crystal  symmetry  functional  mean atomic volume [Å^3/atom]  expt.
CH₂N₂  Fdd2  PBEsol  5.4  -
Ga₂Zn₂Ca  I4/mmm  PBEsol  18.4  -
LiMgSb  F-43m  r2SCAN  21.2  -
CsGeBr₃  Cmc2₁  r2SCAN  38.6  -
GaLi₃Rb₂O₄  Ibam  r2SCAN  13.5  -
LiGeSbTe  Pmn21  HSE06  29.4  -
CdI2-type MgI₂  -  r2SCAN+rVV10  34.3  volume 34.18 Å³/atom (150 K, diffraction)
Ga₈Au  I4/mmm  r2SCAN  17.6  -
BiSn₂K₂As  P2₁  r2SCAN  35.7  -
La₂SrON₂  P3m1  r2SCAN+rVV10  18.2  -
Ti2BC  P-3m1  r2SCAN  10.7  -
K₂Li₂Se₂O₇  P1  r2SCAN  16.0  -
MgBa₂  I4/mcm  r2SCAN  53.1  -
Li2Ca3Ge2Te6  R-3m  r2SCAN+rVV10  28.2  -
KC₂O₃F₃  P1  r2SCAN  14.2  -
PbIBr  Pnma  rev-vdW-DF2  33.8  -
BePtPdLi  F-43m  PBEsol  11.5  -
LiRbTeS₃O₁₂  P6₃  r2SCAN  15.0  -
Y₃P₂Se  Immm  r2SCAN  23.2  -
monoclinic ScBiO₃  -  HSE06  13.8  ScBiO3 (C2): volume 13.73 Å³/atom (diffraction)
Na5Li2Hg  P4/nmm  r2SCAN  29.5  -
NiCuF₆  R-3  r2SCAN+U  11.2  -
Cs3Mg2Cl7  I4/mmm  r2SCAN+rVV10  28.5  volume 27.95 Å³/atom (diffraction)
ZrIBr  P-3m1  r2SCAN+rVV10  27.8  -
α-MoHg₂O₄  -  r2SCAN+rVV10  15.9  -
Cu2C6N5H4Br  Cc  r2SCAN+rVV10  11.2  volume 11.77 Å³/atom (293 K, diffraction)
Sr₆Mg₂CO₁₆B₄  Fd-3  r2SCAN  12.9  -
NdLi₅B₁₆O₂₈  P1  r2SCAN  9.7  -
NbSmO₄  P2/c  r2SCAN  12.8  -
SnBaNa₂S₄  I-42d  r2SCAN  25.7  -
PbLiSeBr  P4/nmm  optB86b-vdW  26.2  -
SnTl₄S₄  P2₁/c  r2SCAN+rVV10  28.2  volume 28.52 Å³/atom (293 K, diffraction)